DFT results

Calculations on Al4O9V2 (P-3c1) with hybrid DFT (HSE06) yield a max. atomic moment of 1.53 μ_B, a magnetization of 0.00 T and an energy by which FM order is favored over the best competing order of -2 meV per magnetic atom. Calculations on Y2Cu2O5 (Pna21) with r2SCAN+U+rVV10 (remark: the magnetic order is undecided) yield a max. atomic moment of 0.67 μ_B, a magnetization of 0.00 T and an energy by which FM order is favored over the best competing order of 0.0 meV per magnetic atom. Calculations on Ba4IrO7 (Pc) with DFT (r2SCAN) yield a max. atomic moment of 1.15 μ_B, a magnetization of 0.00 T and an energy by which FM order is favored over the best competing order of -11 meV per magnetic atom. Calculations on BFe4Y (P6/mmm) with DFT (r2SCAN) yield a max. atomic moment of 2.80 μ_B, a magnetization of 1.24 T, a magnitude of the spin polarisation of the Fermi-level density of states of 6 % and an energy by which FM order is favored over the best competing order of 24 meV per magnetic atom. With DFT (r2SCAN), we obtain for Al39Hf2Ti19 (Pmmm) a max. atomic moment of 0.49 μ_B, a magnetization of 0.01 T, a magnitude of the spin polarisation of the Fermi-level density of states of 4 % and an energy by which FM order is favored over the best competing order of 10 meV per magnetic atom. With DFT (r2SCAN), we obtain for O5PdSr4 (I4/m) a max. atomic moment of 1.12 μ_B, a magnetization of 0.00 T and an energy by which FM order is favored over the best competing order of -154 meV per magnetic atom. Calculations on Ge2Si13Ti33 (F222) with DFT (r2SCAN) yield a max. atomic moment of 0.32 μ_B and a magnitude of the spin polarisation of the Fermi-level density of states of 3 %. With DFT (r2SCAN), we obtain for Cu21Mn3O32P5Si3 (P1) a max. atomic moment of 3.97 μ_B, a magnetization of 0.00 T and an energy by which FM order is favored over the best competing order of -3 meV per magnetic atom. With DFT (r2SCAN), we obtain for Ca9Ir (P-3m1) (remark: the magnetic order is undecided) a max. atomic moment of 0.04 μ_B, a magnetization of 0.02 T and a magnitude of the spin polarisation of the Fermi-level density of states of 12 %. Calculations on Fe3Se4 (C2/m) with DFT (r2SCAN) (remark: the magnetic order is undecided) yield a max. atomic moment of 3.30 μ_B, a magnetization of 0.00 T, a magnitude of the spin polarisation of the Fermi-level density of states of 0.00 % and an energy by which FM order is favored over the best competing order of -158 meV per magnetic atom. Experiment gives Fe3Se4 (C2/m) an ordered moment of 2.89 μB (monoclinic Cr3S4 type, powder, for Fe, 4.2 K, neutron diffraction) and a saturation magnetisation of 0.101 T (monoclinic, NiAs type with ordered vacancies, single crystal, 90 K, torque). With DFT (r2SCAN), we obtain for FeIrO4 (Cmmm) a max. atomic moment of 3.72 μ_B, a magnetization of 0.58 T, a magnitude of the spin polarisation of the Fermi-level density of states of 29 % and an energy by which FM order is favored over the best competing order of 5 meV per magnetic atom. Calculations on MnSiTe3 (P-31m) with DFT (r2SCAN) yield a max. atomic moment of 4.19 μ_B, a magnetization of 0.31 T, a magnitude of the spin polarisation of the Fermi-level density of states of 100 % and an energy by which FM order is favored over the best competing order of 25.6 meV per magnetic atom. Calculations on LaN4Zr2 (Pnma) with DFT (r2SCAN) yield a max. atomic moment of 0.31 μ_B, a magnetization of 0.11 T, a magnitude of the spin polarisation of the Fermi-level density of states of 51 % and an energy by which FM order is favored over the best competing order of 10 meV per magnetic atom. Calculations on Hf4Nb8Sb8Si12Te4Tl (I4/mmm) with r2SCAN+rVV10 (remark: the magnetic order is undecided) yield a max. atomic moment of 0.08 μ_B, a magnetization of 0.01 T and a magnitude of the spin polarisation of the Fermi-level density of states of 12 %. Calculations on FeSi64 (P-43m) with DFT (r2SCAN) yield a max. atomic moment of 1.97 μ_B, a magnetization of 0.00 T and an energy by which FM order is favored over the best competing order of -3 meV per magnetic atom. With DFT (r2SCAN), we obtain for GaO6VY2 (P2_1/c) a max. atomic moment of 1.47 μ_B, a magnetization of 0.00 T and an energy by which FM order is favored over the best competing order of -12 meV per magnetic atom. Calculations on LiZn3Zr2 (R-3m) with DFT (r2SCAN) yield a max. atomic moment of 0.73 μ_B, a magnetization of 0.27 T, a magnitude of the spin polarisation of the Fermi-level density of states of 25 % and an energy by which FM order is favored over the best competing order of 66 meV per magnetic atom. Calculations on Cr4N5Zr (I4/m) with DFT (PBEsol) yield a max. atomic moment of 1.93 μ_B, a magnetization of 0.00 T, a magnitude of the spin polarisation of the Fermi-level density of states of 0.00 % and an energy by which FM order is favored over the best competing order of -141 meV per magnetic atom. Calculations on Ba16Cu7ThHfTe7O48 (P4/mmm) with r2SCAN+U yield a max. atomic moment of 0.73 μ_B, a magnetization of 0.00 T and an energy by which FM order is favored over the best competing order of -12 meV per magnetic atom. Calculations on Ag2Fe9HgNi16 (P4/mmm) with DFT (r2SCAN) (remark: the magnetic order is undecided) yield a max. atomic moment of 3.16 μ_B, a magnetization of 1.21 T, a magnitude of the spin polarisation of the Fermi-level density of states of 62 % and an energy by which FM order is favored over the best competing order of 0.0 meV per magnetic atom. Calculations on Cl8In2V3 (R-3m) with r2SCAN+rVV10 (remark: the magnetic order is undecided) yield a max. atomic moment of 2.44 μ_B, a magnetization of 0.00 T and an energy by which FM order is favored over the best competing order of -40 meV per magnetic atom. Calculations on Y6ZrTe8 (P-1) with DFT (r2SCAN) (remark: the magnetic order is undecided) yield a max. atomic moment of 0.75 μ_B, a magnetization of 0.02 T, a magnitude of the spin polarisation of the Fermi-level density of states of 26 % and an energy by which FM order is favored over the best competing order of 5 meV per magnetic atom. With DFT (r2SCAN), we obtain for Li10Ni9Ta4O24 (P1) a max. atomic moment of 1.62 μ_B, a magnetization of 0.05 T and an energy by which FM order is favored over the best competing order of -62 meV per magnetic atom. With DFT (r2SCAN), we obtain for Hf7O16W (P1) a max. atomic moment of 0.92 μ_B, a magnetization of 0.00 T and an energy by which FM order is favored over the best competing order of -1 meV per magnetic atom.